Compound; Symmetry; Case; Theory; Remark; Net magnetic moment [μB per atom]; measured
NiN6H12O4; C2/m, no. 12; uniaxial ε_[010] = +3.6%, ε⊥ = 0; rev-vdW-DF2; -; 0.09; -
PbTiN2; P-6m2, no. 187; -; DFT-PBEsol; -; 0.25; -
RbFeF4; P4/mmm; +2% biaxial strain in the (001) plane; DFT-PBEsol; -; 0.00; -
CoAl2O4; Fd-3m, no. 227; +3.6% biaxial strain in (001), no Poisson relaxation; DFT-HSE06; -; 0.00; -
L12 Pd3Fe; Pm-3m, no. 221; -; DFT (LDA); -; 1.07; saturation moment per atom 1.147 μB (experimental moment per unit cell)
cubic BaFeO3; -; FM; DFT (LDA); -; 0.69; BaFeO3 (cubic perovskite, Pm-3m): saturation moment per atom 0.7 μB (powder, in a saturating field, magnetisation)
Mn2CoPdGe2; P-6m2, no. 187; with the lattice vectors of Mn2CoNiGe2; DFT-PBEsol; -; 0.89; -
double perovskite Ba2FeMoO6; Fm-3m, no. 225; -; DFT-PBE; -; 0.40; saturation moment per atom 0.372 μB (polycrystal, 10 K, SQUID magnetometry)
1T-VS2; -; with the lattice vectors of CrS2; DFT-PBE; -; 0.34; -
CoPd; Pm, no. 6; applied [001]–[010] shear of +2.25%; DFT-PBE; -; 1.07; unstrained CoPd (alloy, Fm-3m): saturation moment per atom 1.165 μB (magnetic induction)
MnFe2Al; I4/mmm, no. 139; +2% isotropic strain within the (100) plane; DFT-PBEsol; -; 0.00; unstrained MnFe2Al (L2_1, Fm-3m): saturation moment per atom 0.395 μB
FeNiB2; I-4m2, no. 119; -1.2% isotropic strain within the (001) plane; DFT-PBE; -; 0.29; -
rutile-type CoF2; -; -4.5% biaxial strain in (001), no Poisson relaxation; DFT-PBEsol; -; 0.00; -
Sr2CeWS6; P4/mmm; at 8 GPa; rSCAN; doubtful; 0.00; -
MnTe; P63/mmc; -1.2% biaxial strain in the (0001) plane; DFT (LDA); -; 0.74; -
calcite-type FeCO3; -; alternating spin-up and spin-down (10-10) planes; DFT-r2SCAN; -; 0.00; -
Co2NiAl; Pmmm, no. 47; -; WC; -; 0.65; -
Fe3Pt2Ni7; Pmmm; -; rSCAN; -; 1.31; -
B2 NdCd; -; -; DFT-PBE; -; 1.99; -
Sr2TiRuO6; P4/mmm; at 6 GPa; DFT-PBEsol; doubtful; 0.05; -
MnV2O6; C2/m, no. 12; 16 GPa; DFT-PBE; -; 0.55; -
NiBr2; -; sheet; DFT (LDA); -; 0.67; -
MnPd2; Pnma, no. 62; +2% isotropic strain within the (001) plane; DFT (LDA); -; 0.00; -
TiAuCu2; P4/mmm, no. 123; -3% isotropic strain within the (001) plane; DFT-PBEsol; -; 0.14; -